Calculated properties

We ran r2SCAN meta-GGA on rhombohedral Ni$_3$S$_2$Tl$_2$ (space group R$\bar{3}$m) and found that its calculated density is 8.92 g/cm³, its decomposition energy (negative if stable) is 0 meV per atom, its cohesive energy per atom is 3.77 eV/atom and its N(E$_F$) is 0.55 per eV per atom.
When monoclinic O$_7$Si$_2$Ti$_2$ (space group C2/m) (nonmagnetic calculation) is calculated with r2SCAN meta-GGA, the atomic volume is 10.9 Å³ per atom.
We ran DD-r2SCANH with spin-orbit coupling on tetragonal BrLuS (space group P4/nmm) and found that its calculated energy band gap is 1.44 eV.
We ran HSE06 hybrid DFT on monoclinic CaLi$_2$O$_5$Sc$_2$ (space group Cm) and found that its formation enthalpy is -3.06 eV/atom.
We ran r2SCAN+rVV10 on orthorhombic CdCl$_4$Na$_2$ (space group Cmmm) and found that its formation enthalpy is -1.84 eV/atom.
We ran r2SCAN meta-GGA on orthorhombic B$_4$Cr (space group Pnnm) and found that its net spin moment is 0.00 μ_B/atom.
We ran r2SCAN meta-GGA on tetragonal Be$_4$O$_5$Zn (space group I$\bar{4}$m2) and found that its net spin moment is 0.00 μ_B/atom.
We ran the Bethe-Salpeter equation (on r2SCAN's bands) on Na3VO4 (space group Pmn21) (gap: HSE06) and found that its BSE-calculated electron–hole binding energy of the lowest-lying spin-singlet exciton is 3.403 eV, its energy of the first bright exciton relative to the lowest singlet exciton is 360 meV, its total oscillator strength of the lowest bright exciton is 0.23 per nm³, its oscillator strength of the first bright exciton along its strongest polarization direction is 0.7 per nm³ and its singlet–triplet energy gap ΔE$_{ST}$ is 341.3 meV.
When RbLiSi2O5 (space group P21) is calculated with evGW0 from r2SCAN, the smallest direct gap from eigenvalue self-consistent GW0 is 8.83 eV.
When ScCoH6 (space group C2/m) (compare: mixture) is calculated with BEEF-vdW against the same mixture, the E(compound) − E(competing-phase mixture) in BEEF-vdW is 118 meV per atom.
We ran r2SCAN meta-GGA on tetragonal Cu$_4$Se$_3$Tl (space group P4/mmm) and found that its bulk modulus K is 51 GPa.
When Cu5Ni2O7 (space group C2/m) is calculated with r2SCAN meta-GGA, the maximum local magnetic moment is 1.58 μB, the saturation magnetization is 0.00 T and the E(lowest non-FM order) − E(FM) is -100 meV per magnetic atom.
We ran r2SCAN meta-GGA on Sc2CoIn (space group P4/mmm) (remark: the magnetic order is undecided) and found that its maximum local magnetic moment is 1.58 μB, its saturation magnetization is 0.15 T, its magnitude of the spin polarisation P at the Fermi energy is 9 % and its E(lowest non-FM order) − E(FM) is 4 meV per magnetic atom.
When tetragonal Bi$_2$CaS$_4$ (space group I$\bar{4}$2d) is calculated with r2SCAN+rVV10, the atomic volume is 24.1 Å³ per atom.
When rhombohedral GdLaN$_2$ (space group R$\bar{3}$m) is calculated with r2SCAN meta-GGA, the atomic volume is 17.0 Å³ per atom.
When hexagonal GaNi$_6$P$_2$ (space group P$\bar{6}$2m) is calculated with r2SCAN meta-GGA, the net spin moment is 0.00 μ_B/atom.
When cubic F$_2$Hg$_3$Se$_2$ (space group I2$_1$3) is calculated with HSE06+D3, the net spin moment is 0.00 μ_B/atom.
When cubic LaPt$_4$Sn$_{12}$ (space group Im$\bar{3}$) is calculated with r2SCAN meta-GGA, the atomic volume is 24.9 Å³ per atom.
We ran r2SCAN meta-GGA on orthorhombic MgMn$_2$Ni$_3$Si$_3$ (space group Pnma) and found that its atomic volume is 12.8 Å³ per atom.
When Na2AuAs (space group Cmcm) is calculated with r2SCAN+rVV10, the net spin moment is 0.00 μ_B/atom.
When monoclinic BaFe$_2$LaN$_3$O (space group C2/m) is calculated with r2SCAN meta-GGA, the net spin moment is 0.00 μ_B/atom.
When NaZn4Sb3 (space group R-3m) is calculated with HSE06 hybrid DFT, the calculated energy band gap is 0.00 eV.
We ran r2SCAN+rVV10 on Tl4HgSe3 (space group Ibam) and found that its bulk modulus K is 30 GPa.
When tetragonal CaMn$_2$Sb$_2$ (space group P4$_2$mc) is calculated with r2SCANh, the atomic volume is 26.9 Å³ per atom.
We ran DFT (PBE) on tetragonal Cs$_4$Se$_4$Ti (space group P4$_2$/nmc) and found that its net spin moment is 0.00 μ_B/atom.
When hexagonal AgLi$_2$P (space group P6$_3$/mmc) is calculated with HSE06 hybrid DFT, the calculated energy band gap is 0.00 eV.
We ran HSE06 hybrid DFT on monoclinic LiNOSi (space group Cc) and found that its net spin moment is 0.00 μ_B/atom.
We ran HSE06 hybrid DFT on hexagonal C$_4$KN$_3$ (space group P$\bar{6}$m2) and found that its calculated lowest direct bandgap is 2.67 eV.
We ran HSE06 hybrid DFT on orthorhombic Cs$_2$PdTe$_2$ (space group Immm) and found that its calculated energy band gap is 1.31 eV.
When monoclinic Cu$_2$MgO$_4$ (space group P2/c) is calculated with DFT-LDA, the calculated density is 4.91 g/cm³ and the N(E$_F$) is 0.13 per eV per atom.
When tetragonal KLiTe (space group P4/nmm) is calculated with r2SCAN meta-GGA, the atomic volume is 30.1 Å³ per atom. Experimentally, KLiTe (P4/nmm) has a volume of 30.12 Å³/atom (diffraction).
When rhombohedral Cl$_3$GeNa (space group R$\bar{3}$) is calculated with G0W0 with the Bethe-Salpeter equation (from r2SCAN), the calculated optical energy gap from BSE on top of G0W0 is 5.21 eV, the lowest direct exciton energy (G0W0+BSE) is 5.21 eV and the calculated electron–hole binding energy counted in the optical gap E$_{opt}$ is 0.78 eV.